First-principles data

Within DFT (r2SCAN), a (11-20)-oriented CdGa4As4S surface in No. 160 (thickness t = 8.0 Å) is found to have an E_surf of 0.64 J/m^2. TaTi in Pm-3m was studied in EAM (force field), where its average volume per atom equals 17.8 Å³ per atom. Within hybrid DFT (HSE06), a (1 0 1)-oriented rutile TiO2 surface (thickness t = 10.0 Å) is found to have an ionisation energy of 7.75 eV. As measured, TiO2 (P42/mnm) has an ionisation energy of 8.2 eV ((110) face). TiGe2O6 in No. 5 was studied in DFT (LDA), where its average volume per atom equals 14.0 Å³ per atom. Within revPBE, a (010) thin film of WZrSi2 (thickness: approx. 10 Å, indexing: ordered cell) is found to have a workfunction of 3.06 eV. a (1 0 0)-oriented Cd2ZnSe3 surface in No. 119 (thickness t = 6.4 Å) was studied in TPSS, where its CBM depth below vacuum equals 3.96 eV. Within rev-vdW-DF2, NiTiO2Br2 in Pmm2 is found to have a magnetic moment per atom of 0.33 Bohr magnetons per atom. A N-for-O substitution (site 6 of 10) in Ta3VO10 in No. 6 (x_N = 5%) was studied in PBE+U, where its net spin magnetic moment per cell equals 1 Bohr magnetons and its highest spin moment of any atom equals 0.275 Bohr magnetons. Within PET-OMAD-S (machine-learned potential), TaW2MoS8 in No. 1 (remark: doubtful: it includes the strain energy of another functional's geometry) is found to have an excess enthalpy over a mechanical mixture of Cm W3MoS8 and Cm Ta3MoS8 of -14.79 meV/atom. Tl2ZnICl3 in P21 was studied in PBE0, where its calculated band-gap energy equals 5.15 eV. The (010) surface of Li3Ga2AlO6 in C2/m (8.6 Å film) was studied in DFT-PBEsol, where its calculated band-gap energy equals 2.71 eV. Cu2NI in No. 5 was studied in RPBE, where its calculated band-gap energy equals 0.00 eV. Within PBE+D3(BJ), ordered Mg0.75Cd0.25O in No. 215 is found to have an average volume per atom of 12.9 Å³ per atom. Within DFT (r2SCAN), a (0 1 0)-oriented MgSnO2 surface in No. 11 (thickness t = 5.3 Å) is found to have a CBM depth below vacuum of 2.94 eV. Within HSE06@PBE, a sheet of YCl3 in C2/m (1 layer) is found to have an ionisation energy of 9.36 eV. The (001) surface of HfVGe in I4/mmm (14.4 Å film) was studied in DFT-PBE, where its workfunction equals 3.16 eV. A sheet of beta-GaS in P63/mmc (3 layers) was studied in HSE06@PBE, where its CBM depth below vacuum equals 3.73 eV. α-quartz GeO2 was studied in DFT-PBE, where its formation energy from the elements equals -1.57 eV per atom. In the lab, it shows a formation enthalpy of -131.7 kcal/mol, or -1.904 eV/atom (quartz type). Within DFT (LDA), the (11-20) surface of InAlAsSb in P3m1 (8.7 Å film) (remark: doubtful: it includes the strain energy of another functional's geometry) is found to have an E_surf of 0.59 J/m^2. A15 Ti3Ir was studied in DFT (r2SCAN), where its average DOS within approximately ±0.4 eV of the Fermi level equals 1.222 states/eV per atom. Within PET-OMAD-S (machine-learned potential), a (0 1 0)-oriented PtPdGeSi surface in No. 26 (thickness t = 12.2 Å) is found to have an E_surf of 1.65 J/m^2. Li4Cu2AgAl in R-3m was studied in DFT-PBEsol, where its a equals 4.255 Å, its cell parameter along the c axis equals 21.01 Å, its ρ equals 4.382 g/cm3, its average nearest-neighbor distance ⟨dNN⟩ equals 2.566 Å and its min. internuclear distance equals 2.541 Å. a (1 1 0)-oriented cubic ZnTe surface (thickness t = 13.1 Å) was studied in HSE06@PBE, where its ionisation energy equals 5.68 eV. When it is measured, the ionisation energy is 5.76 eV ((110) face). a (0 0 1)-oriented B19 MoIr surface (thickness t = 19.2 Å) was studied in DFT-PBEsol, where its E_surf equals 2.79 J/m^2.